DFT results

We ran DFT (PBEsol) on a neutral Zr vacancy in a sheet of ZrBrCl (36-atom cell) and found that its separation of the outermost nuclei along the surface normal is 3.762 Å, its average displacement of first-nearest-neighbor atoms away from the defect site is -0.011 Å and its largest displacement magnitude among host-lattice atoms is 0.377 Å.
We ran vdW-DF3-opt1 on a neutral gold-on-tantalum antisite (Au_Ta) in AuTaHf2 (P4/mmm, #123) (32-site supercell, all Δμ = 0 relative to the elemental phases) (remark: doubtful: it includes the strain energy of another functional's geometry) and found that its E_f is -0.71 eV.
We ran HSE12s on Cu2SiS3 (Fdd2, #43) and found that its computed minimum direct band gap is 2.413 eV. Experiment gives Cu2SiS3 (Cc) a band gap of 2.56 eV (powder).
When an atomically thin sheet of ordered Sn0.5Ge0.5Te (Pmc2_1, #26) (1L) is calculated with PET-OMat-S (machine-learned potential) (remark: doubtful: it includes the strain energy of another functional's geometry), the ΔEf is -0.12 eV per atom.
When Zn5Ag4Pd (P4/mmm, #123) is calculated with HSE06 hybrid DFT, the density of states N(E) averaged over approximately EF ± 0.2 eV is 0.237 states/eV per atom.
We ran DFT (PBEsol) on Cu2AgMg(100) surface (I4/mmm, #139) (5.8 Å thick film) and found that its density of states N(E) averaged over approximately EF ± 0.2 eV is 0.354 states/eV per atom.
When a neutral lanthanum monovacancy (V_La) (14-fold site) in La4Mg3 (P2/m, #10) (supercell of 28 atoms) is calculated with DFT (PBEsol), the largest displacement magnitude among host-lattice atoms is 1.431 Å.
When 1T-TiSe2 is calculated with DFT (PBEsol), the density of states N(E) averaged over approximately EF ± 0.4 eV is 0.360 states/eV per atom.
When La substituting for Gd in Gd2Ti2O7 (Fd-3m) (1 in 8) is calculated with SCAN0, the computed largest energy gap near the Fermi level is 5.578 eV, the computed electronic gap between occupied and empty levels is 5.578 eV, the total magnetic moment per cell is 49 μ_B and the largest on-site spin moment is 6.861 μ_B. As measured, undoped Gd2Ti2O7 (cubic pyrochlore, Fd-3m) has a band gap of 3.5 eV.
When Al2LaSi2 (P-3m1, #164) is calculated with r2SCAN meta-GGA, the lattice parameter a is 4.228 Å and the lattice parameter c is 7.039 Å.
We ran DFT (PBEsol) on the (001) surface of Ni4Au3 (I4/mmm) (12.1 Å film) and found that its density of states N(E) averaged over approximately EF ± 0.2 eV is 1.278 states/eV per atom, its spin polarization around the Fermi energy is -66.92 % and its largest on-site spin moment is 0.592 μ_B.
When a sheet of Hf5S5Se3Te2 (Cm) (2 layers) is calculated with r²SCAN+D3(BJ), the cleavage energy Ecl is 0.34 J/m².
We ran DFT (PBEsol) on Cu4YLaSi4 (Cmmm, #65) and found that its ΔEf is -0.64 eV per atom.
When Ta5Te4 (I4/m, #87) is calculated with MACE-MPA-0 (machine-learned potential), the C44 is 51.34 GPa, the highest Gamma-point phonon wavenumber of the calculated cell is 162.4 cm^-1, the polycrystalline Poisson's ratio ν (Hill average) is 0.085, the longitudinal wave speed cL in a polycrystal is 2.172 km s⁻¹, the transverse sound velocity vt of the polycrystalline aggregate is 1.462 km s⁻¹ and the Debye temperature from elastic wave velocities is 169.8 K.
We ran DFT-LDA on Si3CGe2 (P3m1, #156) and found that its density of states N(E) averaged over approximately EF ± 0.2 eV is 0.137 states/eV per atom.
We ran r²SCAN+rVV10+SOC on ZnRhMg (I4mm, #107) and found that its density of states N(E) averaged over approximately EF ± 0.4 eV is 0.268 states/eV per atom.